Computed values

Formula; Space group; System; Theory; Remark; Result; measured
monoclinic Ca₄H₆BrCl; C2/m, #12; -; BEEF-vdW; -; heat of formation -1.02 eV per atom; -
tetragonal CaSrSb; I4/mmm, #139; at 8 GPa; LDA+SOC; -; average volume per atom 27.3 A^3/atom; -
cubic SnAgSb; F-43m, #216; +1.5% uniaxial strain along [001]; PET-OMat-S+D3(BJ) (machine-learned potential); -; average volume per atom 25.7 A^3/atom; -
hexagonal InAg₃; P6₃/mmc, #194; on the lattice of Pd3In; r²SCAN; -; ρ(300 K) 3.7 μΩ cm; -
orthorhombic ordered HfPTe₀.₅Se₀.₅; Imm2, #44; -; GGA-PBEsol; -; lowest q = 0 optical phonon frequency ν_opt (minus sign if imaginary) 101.8 cm^-1; -
Rb2KTeH; P4/mmm; -; PBEsol+D3; -; computed band gap 2.23 eV; -
monoclinic Co₂P₂O₇; C2/m, #12; -; MACE-MPA-0 (machine-learned potential); without LO-TO splitting; highest phonon wavenumber at q = 0 (without LO–TO splitting) 1012 cm^-1; -
tetragonal AlInTaHf; P4mm, #99; -; MS2; -; average volume per atom 18.5 A^3/atom; -
monoclinic Pd₃Pt₆ScY₂; C2/m, #12; -; r2SCAN+SOC; -; heat of formation -0.99 eV per atom; -
monoclinic NbP₂; C2/m, #12; -; GGA-PBEsol; -; average volume per atom 15.6 A^3/atom; -
rhombohedral NiPdCl₆; R-3, #148; -; PBE0; not the ground state; highest spin moment of any atom 1.650 Bohr magnetons; -
HgGa2Se2; R-3m; -; PET-OMAD-S (machine-learned potential); "doubtful: it relaxed to a cell whose proportions differ from the given one's by over 8%; without LO-TO splitting"; highest phonon wavenumber at q = 0 (without LO–TO splitting) 300 cm^-1; -
tetragonal In₂Ba₃O₆; I4/mmm, #139; -1% uniaxial strain along [110]; HSE; -; computed band gap 2.12 eV; unstrained In2Ba3O6 (tetragonal, I4/mmm): band gap 2.8 eV (powder)
tetragonal CuZnO₂; P4/mmm, #123; -; RPA@r2SCAN; -; mixing energy relative to ZnO and CuO in the Fm-3m structure 13.71 meV per atom; -
monoclinic La₄N₂S₂Se; C2/m, #12; -; GGA-PBEsol; -; average volume per atom 24.9 A^3/atom; -
monoclinic ordered BaAgI₀.₅Br₂.₅; Cm, #8; -; HSE; -; computed band gap 3.83 eV; -
tetragonal V₄C; I4₁/amd, #141; -; HSE; doubtful: it includes the strain energy of another functional's geometry; heat of formation -0.34 eV per atom; -
chalcopyrite ZnGeP2; I-42d; +1% biaxial strain in the (110) plane; HSE; -; lowest q = 0 optical phonon frequency ν_opt (minus sign if imaginary) 100.8 cm^-1; -
tetragonal ordered Mg₀.₅Zn₀.₅Se; P-4m2, #115; +0.75% shear strain between [100] and [001]; r²SCAN; -; "lattice thermal conductivity (κ_xx + κ_yy + κ_zz)/3 at 300 K 14.58 W/(m·K); κ_L (⊥ c, 300 K) 15.35 W/(m·K); c-axis lattice thermal conductivity at 300 K 13.04 W/(m·K); isotropic average of the lattice thermal conductivity tensor at 300 K in the absence of isotopic disorder 15.54 W/(m·K)"; -
Pt3PdSi2; C222; -; GGA-PBEsol; -; "a-axis lattice constant 5.572 Å; cell parameter along the b axis 5.891 Å; lattice parameter c 5.565 Å; crystallographic density D_x 13.60 g cm⁻³; average nearest-neighbor distance ⟨d_NN⟩ 2.458 Å"; -
rhombohedral ordered Cs₀.₅K₁.₅Pb₂O₃; R3, #146; -; r²SCAN; -; heat of formation -1.40 eV per atom; -
monoclinic In₂NiAg₃; Pm, #6; -; GGA-PBEsol; doubtful; density of electronic states g(E) within roughly 0.4 eV on either side of the Fermi level 0.423 states/eV per atom; -
CSi3; Pmmn; -; SCAN; -; computed band gap 0.00 eV; -
NbMn4Pb; F-43m; -; MACE-MPA-0 (machine-learned potential); -; compression modulus 160 GPa; -